compound & space group & system & method & remark & ionization energy [eV] & experimental value \\
\hline
tetragonal GeO$_2$ & - & (101) slab, 9.7 Å thick film & PBE+D3(BJ) & - & 7.2 & - \\
trigonal Ga3 P2 Sb1 & #156 & (11$\bar{2}$0) slab, 6.0 Å thick film & HSE06 & - & 5.5 & - \\
monoclinic S3 Se5 Sn4 & #8 & isolated sheet, 1 ML & r2SCAN+D3(BJ)-ATM & doubtful & 6.4 & - \\
Cl1 Cs1 & - & (110) slab, ca. 14 Å thick, outermost chlorine exchanged for iodine & LDA & - & 5.0 & - \\
tetragonal NaBH$_4$ & #137 & (001) slab, 5.8 Å thick film & PBEsol+D3(BJ) & - & 6.7 & - \\
BN & P-6m2 & sheet, 2 layers & LDA & doubtful & 6.2 & - \\
S1 Se1 Sn1 & - & isolated sheet & PBE & - & 6.1 & - \\
tetragonal Al1 As3 In4 P2 & #119 & (100) slab, 6.3 Å thick film & r2SCAN+D3(BJ) & - & 5.2 & - \\
orthorhombic As1 Ga3 Sb2 & #44 & (100) slab, 8.6 Å thick film & PBE+D3(BJ) & - & 4.7 & - \\
Nb1 Re1 S8 W2 & - & isolated sheet & HSEsol & - & 6.4 & - \\
diamond-cubic Ge & Fd-3m & (001) surface, 8.6 Å film, hydrogen-capped & PBE & - & 4.8 & - \\
orthorhombic Ga2 S3 & #44 & (100) slab, 12.6 Å thick film & HSE06 & - & 6.6 & - \\
orthorhombic Ag2 S1 & #63 & (010) slab, 13.9 Å thick film & HSE06@PBE & - & 6.7 & - \\
wurtzite CdTe & #186 & (11$\bar{2}$0) slab, 6.9 Å thick film & PBEsol & - & 5.5 & CdTe (F-43m): ionisation energy 5.9 eV (photoemission threshold) \\
monoclinic Ge1 Se2 Sn1 & #11 & isolated sheet, thickness of 2 layers & vdW-DF-cx & - & 4.9 & - \\
Hf1 S2 Se4 Te2 Zr3 & - & isolated sheet & optB88-vdW & - & 5.3 & - \\
orthorhombic I1 In1 & #63 & (010) slab, 12.4 Å thick film & HSE06@PBE & - & 5.0 & - \\
cadmoselite (CdSe) & - & (11$\bar{2}$0) slab, 6.5 Å thick film & PBEsol & - & 5.9 & CdSe (P63mc): ionisation energy 6.62 eV (photoemission) \\
rhombohedral Al1 Cd1 In1 O4 & #160 & (11$\bar{2}$0) slab, 5.0 Å thick film & PBE & - & 5.6 & - \\
monoclinic Bi2 Sb2 Se1 Te5 & #10 & isolated sheet, thickness of 2 layers & HSE06 & - & 5.0 & - \\
SnGeO4 & Cmmm & (010) surface, 6.6 Å film & PBE & - & 7.7 & - \\
orthorhombic Hg2 Se1 Te1 & #26 & (110) slab, 7.8 Å thick film & HSEsol & - & 5.6 & - \\
monoclinic Mo1 Se4 W1 & #8 & isolated sheet, thickness of 2 layers & vdW-DF-C09 & doubtful & 5.2 & - \\
B3N2P & P3m1 & (11-20) surface, 6.9 Å film & r2SCAN & - & 5.0 & - \\